Calculated properties

Compound & Space group & System & Theory & Remark & Result & measured \\
\hline
W$_3$Zn$_2$CdAl$_6$ & Fmmm & - & hybrid DFT (HSE06) & - & calculated band gap 0.0 eV & - \\
InGaSe$_2$ & R3m & - & PET-OMAD-S (machine-learned potential) & - & lowest optical phonon at the zone centre (negative if imaginary) 56.64 cm⁻¹ & - \\
Ti$_5$S$_4$ & I4/m & - & PET-OMat-S (machine-learned potential) & - & elastic constant C44 61.03 GPa; Poisson's ratio (Hill average) 0.269; longitudinal speed of sound in a polycrystal 6.436 km/s; transverse speed of sound in a polycrystal 3.620 km/s; elastic Debye temperature 470.4 K & - \\
EuPdGe$_3$ & I4mm & using the EuNiGe$_3$ cell parameters & DFT-PBEsol & without LO-TO splitting & top optical phonon 284 cm⁻¹ & - \\
Mg$_2$HfO$_4$ & C2/m & under biaxial strain of -0.75% in the (100) plane & hybrid DFT (HSE06) & - & calculated band gap 5.6 eV & - \\
WO3 & P-421m & +1.5% biaxial strain in the (001) plane & B3LYP & - & calculated band gap 3.4 eV & unstrained WO3 (phase not stated): band gap = 2.8 eV (indirect, approximate) \\
LaHf$_2$Zn$_3$In$_6$ & C2/m & - & hybrid DFT (HSE06) & - & density of states within about 0.4 eV of the Fermi level 0.287 states/eV per atom & - \\
chalcopyrite magnesium silicon arsenide & I$\bar{4}$2d & under biaxial strain of -1% in the (110) plane & hybrid DFT (HSE06) & - & calculated band gap 1.8 eV & unstrained MgSiAs2 (I-42d): optical gap = 1.83 eV (at an unstated temperature) \\
LiSrSb & P4/nmm & - & DFT-PBEsol & - & lowest optical phonon at the zone centre (negative if imaginary) 73.28 cm⁻¹ & - \\
NiPdZn$_2$As$_2$ & P$\bar{4}$m2 & -1.5% [100] uniaxial strain & DFT-PBEsol & - & lowest optical phonon at the zone centre (negative if imaginary) 70.03 cm⁻¹ & - \\
CoBi$_2$O$_6$ & P$\bar{3}$1m & +2.4% axial strain along [0001] at fixed cross-section & DFT-PBEsol & doubtful: the cells may be in different spin or electronic states, so their differences needn't come from the stated change; without LO-TO splitting & top optical phonon 476 cm⁻¹ & - \\
Ta2NbRu & P4/mmm & -2.25% biaxial strain in the (100) plane, other dimensions held & DFT (LDA) & - & density of states within about 0.2 eV of the Fermi level 0.493 states/eV per atom; mean Fermi velocity 5.894 10⁵ m/s; energy relative to the unstrained cell 30.34 meV/atom; mean in-plane stress, positive in tension -14.17 GPa & - \\
Na2HgSiS3Te & Cm & - & DFT-PBEsol & doubtful & mean electronic relative permittivity 6.212; long-wavelength refractive index (mean over directions) 2.493 & - \\
Ni3Sb & I4/mmm & - & DFT-PBEsol & - & resistivity at 300 K 13 μΩ cm & - \\
BaCu2S2 & I41/amd & -1% biaxial strain in the (001) plane & DFT (r2SCAN) & - & lowest optical phonon at the zone centre (negative if imaginary) 30.49 cm⁻¹; mean electronic relative permittivity 5.427; long-wavelength refractive index (mean over directions) 2.330 & - \\
HfGe2TiO8 & Cmm2 & - & DFT (r2SCAN) & - & volume 10 Å³ per atom & - \\